First-principles data

DFT (PBE) run on anatase TiO2 (space group I41/amd) finished: cell volume per atom = 11.7 Å^3/atom [lab value: volume 12.01 Å³/atom (diffraction)]
revPBE run on InI (space group Cmcm) finished: cell volume per atom = 41.5 Å^3/atom [lab value: volume 37.35 Å³/atom (diffraction)]
DFT (PBEsol) run on LaCu₂Si₂ (space group No. 139) finished: cell volume per atom = 16.6 Å^3/atom
DFT (r2SCAN) run on B2 MgAg (space group Pm-3m), at 5 GPa finished: cell volume per atom = 17.0 Å^3/atom [lab value: MgAg (Pm-3m) at ambient pressure: volume 18.00 Å³/atom (diffraction)]
DFT (PBEsol) run on cubic aluminum antimonide, +4.5% (001) biaxial strain finished: cell volume per atom = 30.3 Å^3/atom [lab value: unstrained AlSb (F-43m): volume 28.86 Å³/atom (diffraction)]
MACE-MPA-0 (machine-learned potential) run on B11 TiAg (space group No. 129), +3% (001) biaxial strain finished: cell volume per atom = 17.8 Å^3/atom [lab value: unstrained TiAg (P4/mmm): volume 17.17 Å³/atom (diffraction)]
PET-MAD-S 1.6 (machine-learned potential) run on 2H-CuGaO2 (space group P63/mmc) finished: cell volume per atom = 10.9 Å^3/atom [lab value: CuGaO2 (R-3m): volume 11.32 Å³/atom (diffraction)]
rSCAN run on zinc-blende aluminum phosphide, at 4 GPa finished: cell volume per atom = 19.6 Å^3/atom
PET-OMAD-S (machine-learned potential) run on cubic SrF2 (space group Fm-3m) finished: cell volume per atom = 15.9 Å^3/atom [lab value: volume 15.54 Å³/atom (diffraction)]
DFT (PBEsol) run on Li₂CuSn (space group No. 216) finished: cell volume per atom = 15.0 Å^3/atom [lab value: volume 15.49 Å³/atom (diffraction)]
DFT (PBE) run on hcp Mg (space group P63/mmc) finished: cell volume per atom = 22.8 Å^3/atom [lab value: volume 23.24 Å³/atom (diffraction)]
PET-OMAD-S (machine-learned potential) run on CdPbS₂ (space group No. 115) finished: cell volume per atom = 29.5 Å^3/atom
DFT (PBEsol) run on TiPdSi (space group No. 129) finished: cell volume per atom = 15.2 Å^3/atom
PET-MAD-S 1.6 (machine-learned potential) run on ordered CdS₀.₅Se₀.₅ (space group No. 115), +2% axial strain in the [001] direction finished: cell volume per atom = 27.1 Å^3/atom
DFT (PBEsol) run on AlBP2 (space group R3m) finished: cell volume per atom = 15.9 Å^3/atom
DFT (PBEsol) run on ordered Ga₀.₅Al₀.₅N (space group No. 160), at 3 GPa finished: cell volume per atom = 10.8 Å^3/atom
PET-OMAD-S (machine-learned potential) run on Ti₂CN (space group No. 123) finished: cell volume per atom = 9.5 Å^3/atom
EAM (force field) run on W (space group Im-3m), +2% biaxial strain in the (111) plane finished: cell volume per atom = 15.9 Å^3/atom [lab value: unstrained W (Im-3m): volume 15.85 Å³/atom (diffraction)]
rigid-ion Morse (force field) run on delafossite ScCuO₂ (space group No. 166), at 7.5 GPa finished: cell volume per atom = 12.1 Å^3/atom [lab value: ScCuO2 (R-3m) at ambient pressure: volume 12.75 Å³/atom (diffraction)]
DFT (PBEsol) run on A15 trivanadium silicide finished: cell volume per atom = 12.6 Å^3/atom [lab value: volume 13.30 Å³/atom (diffraction)]
r²SCAN+rVV10 run on tetragonal lanthanum dicarbide (space group No. 139) finished: cell volume per atom = 16.9 Å^3/atom [lab value: volume 16.95 Å³/atom (diffraction)]
DFT (PBEsol) run on ordered Ba₀.₇₅Sr₀.₂₅O (space group No. 221) finished: cell volume per atom = 19.8 Å^3/atom
PET-OMat-S (machine-learned potential) run on cubic perovskite lithium barium fluoride, +2% axial strain in the [001] direction finished: cell volume per atom = 13.4 Å^3/atom
MEAM (force field) run on face-centered cubic aluminum, +1% (110) biaxial strain finished: cell volume per atom = 16.7 Å^3/atom [lab value: unstrained Al (Fm-3m): volume 16.41 Å³/atom (diffraction)]